| Formula | Space group | Case | Theory | Remark | Result | measured |
|---|---|---|---|---|---|---|
| Ba2 Cu1 I1 O2(210) surface | P21/m | - | r2SCAN+rVV10 | - | surface energy per unit area 0.5 J/m2 | - |
| Ba1 O2 Zn1 | Cmcm | - | r²SCAN | - | heat of formation -2.3 eV/atom | - |
| Ba1 Cu9 Ge4 | I4/mcm | - | r²SCAN | - | spin polarization of the current (negative for minority spin) 0.00 %; lowest Drude plasma frequency in any crystal direction 2.99 eV; largest principal value of the plasma frequency tensor 3.40 eV; product of bulk resistivity and electron mean free path 28.0 10⁻¹⁶ Ω m²; ρλ along the best axis 25.2 10⁻¹⁶ Ω m²; product of bulk resistivity and mean free path along the least favourable axis 36.3 10⁻¹⁶ Ω m² | - |
| CsCl-type MgPd | - | - | r²SCAN | - | volume per atom 16 Å³ per atom | volume = 15.19 Å³/atom (diffraction) |
| Pd3 Pt2 Sb1(010) surface | Cmmm | - | r²SCAN | - | surface energy per unit area 1.3 J/m2 | - |
| Ag1 Mg4 Sr1 | Pmma | - | r²SCAN | - | G 20 GPa; elastic modulus (E) 50 GPa | - |
| B2 Mo1 Nb2(211) surface | P4/mbm | - | r²SCAN | - | surface energy per unit area 3.3 J/m2 | - |
| B1 W2(101) surface | I4/mcm | - | r²SCAN | - | work function φ 4.4 eV | - |
| Cu1 P1 S3(101) surface | P42/mnm | - | the study of adsorption in HSE06+D4 (starting from r2SCAN+rVV10's structures) | - | H* adsorption energy ΔE_ads (hybrid DFT, HSE06+D4) 0.90 eV | - |
| Bi1 In1 O4 | I41md | - | r²SCAN | - | crystal density 8.00 g/cm³; formation energy with respect to competing phases 34 meV atom⁻¹; E_coh 3.97 eV/atom | - |
| B1 K1 N2 Na2 | I4/mmm | V(N)^{×} center, nitrogen-rich environment | r²SCAN | - | ΔEf 3.9 eV | - |
| beta-Ga2Se3 | Cc | - | HSE06 | - | calculated direct band gap 2.11 eV; bandgap calculated with spin–orbit coupling (SOC) 2.05 eV | band gap = 1.98 eV (β, 300 K, electrical) |
| Hf3 In5 | Cmmm | - | r2SCAN, with faces that a learned potential relaxed and DFT didn't | - | 5 nm particle formation energy from slabs optimized with a machine learning potential rather than DFT 0.020 eV/atom | - |
| half-Heusler MnCoSb | - | V(Co)^{×} center | r²SCAN | - | M_tot(with vacancy) − M_tot(pristine) 1.34 Bohr magnetons | - |
| Sr2As2O7 | C2/m | - | r²SCAN | - | G 27 GPa; elastic modulus (E) 73 GPa | - |
| In2 S2 Se1 | Cc | - | r²SCAN | - | volume per atom 28 Å³ per atom | - |
| Ag2 Al1 Sc1 | Fm-3m | - | r²SCAN | - | volume per atom 18 Å³ per atom | volume = 17.68 Å³/atom (diffraction) |
| Zr4SiC3 | P63/mmc | - | r²SCAN | - | surface energy γ of the lowest-energy face in its most stable termination 1.90 J/m2; WF of the most easily formed facet in its most stable termination 3.28 eV | - |
| Ag2 Ba1 Ge1 S4 | I-42m | - | r2SCAN+rVV10 | - | heat of formation -0.9 eV/atom | - |
| In3 Si1 Zr5(11-22) surface | P63/mcm | - | r2SCAN+rVV10 | - | work function φ 4.0 eV | - |
| Hg2 O1 S1 | I-42d | - | r²SCAN | - | heat of formation -0.2 eV/atom | - |
| La7Ga16MoO36 | Cm | - | r²SCAN | the magnetic order is undecided | net magnetic moment μ 0.1 μB per atom | - |
| Ni2 Th1 | Cmmm | spin-unpolarized | r²SCAN | - | volume per atom 18 Å³ per atom | Ni2 Th1 (P6/mmm): volume = 17.34 Å³/atom (diffraction) |
| Pt2 Sr5 Zn5 | C2/m | - | r²SCAN | - | G 17 GPa; elastic modulus (E) 44 GPa | - |